Calculated properties

## RhIr3Ca2P4 in C222, substitutional S impurity at the P site (site 1 of 3), 1/12 substitution
HSE06 results
mean density of states in a window of roughly ±0.4 eV centred on E_F: 0.287 states/eV per atom

## K2NbRuO6 in Fm-3m, neutral Nb vacancy, 40-atom cell
mBEEF results
remark: doubtful
mean density of states in a window of roughly ±0.4 eV centred on E_F: 0.269 states/eV per atom

## AlPt5 in C2/m, substitutional Zn impurity at the Pt site (site 2 of 3), 1/30 substitution
HSE06 results
mean density of states in a window of roughly ±0.4 eV centred on E_F: 0.534 states/eV per atom

## FeInF3 in Pm-3m, substitutional Hg impurity at the In site, 1/8 substitution
r2SCAN-L results
remark: doubtful: the cells may be in different spin or electronic states, so their differences needn't come from the stated change
mean density of states in a window of roughly ±0.4 eV centred on E_F: 0.505 states/eV per atom

## Al2Ni4TiSc in P4/mmm, substitutional W impurity at the Ti site, 1/4 substitution
LDA results
mean density of states in a window of roughly ±0.4 eV centred on E_F: 0.673 states/eV per atom

## GaIr6Fe5 in C2/m
PBEsol results
remark: not the ground state
mean density of states in a window of roughly ±0.4 eV centred on E_F: 1.188 states/eV per atom
spin polarisation in the vicinity of the Fermi level: 1.05 %
largest single-site spin moment (m_max): 2.406 μ_B

## ZnPd2Pt5 in C2/m, neutral Pd monovacancy, 32-atom supercell
HSE06 results
mean density of states in a window of roughly ±0.4 eV centred on E_F: 0.689 states/eV per atom

## SnPt2Sc in P63/mmc, substitutional Zn impurity at the Sn site, 1/8 substitution
HISS results
mean density of states in a window of roughly ±0.4 eV centred on E_F: 0.343 states/eV per atom

## Ta6W5Mo in Immm, neutral Ta vacancy (next to 2 Mo and 6 W), 24-atom cell
optB88-vdW results
mean density of states in a window of roughly ±0.4 eV centred on E_F: 0.837 states/eV per atom

## InPd6Sb in P4/mmm, neutral Pd monovacancy (site 2 of 2), 32-atom supercell
r2SCAN+SOC results
mean density of states in a window of roughly ±0.4 eV centred on E_F: 0.400 states/eV per atom

## Sn3Ge7Si2 in Cm
r2SCAN results
remark: doubtful: the average over energy may be far from the value at the Fermi level itself, and can even change the other way
mean density of states in a window of roughly ±0.4 eV centred on E_F: 0.033 states/eV per atom

## NbPt2 in Immm, In substituting for Pt, 1 in 18
LAK results
mean density of states in a window of roughly ±0.4 eV centred on E_F: 0.492 states/eV per atom

## PdCo3N in Pm-3m
mBEEF results
mean density of states in a window of roughly ±0.4 eV centred on E_F: 0.592 states/eV per atom
spin polarisation in the vicinity of the Fermi level: -73.31 %
largest single-site spin moment (m_max): 1.811 μ_B
measured: PdCo3N (Pm-3m): ordered moment 1.2 μB (film, for Co, magnetometry)

## Pd6HfSc in P4/mmm, substitutional Au impurity at the Pd site (next to 4 Hf and 8 Pd), 1/24 substitution
optB86b-vdW results
remark: doubtful: the average over energy may be far from the value at the Fermi level itself, and can even change the other way
mean density of states in a window of roughly ±0.4 eV centred on E_F: 0.226 states/eV per atom

## ZnAu4Sr2Ge3 in P-4m2, neutral C interstitial, 30-atom supercell
GAM results
mean density of states in a window of roughly ±0.4 eV centred on E_F: 0.398 states/eV per atom

## Cu3Pd13 in Amm2
r2SCAN results
mean density of states in a window of roughly ±0.4 eV centred on E_F: 1.385 states/eV per atom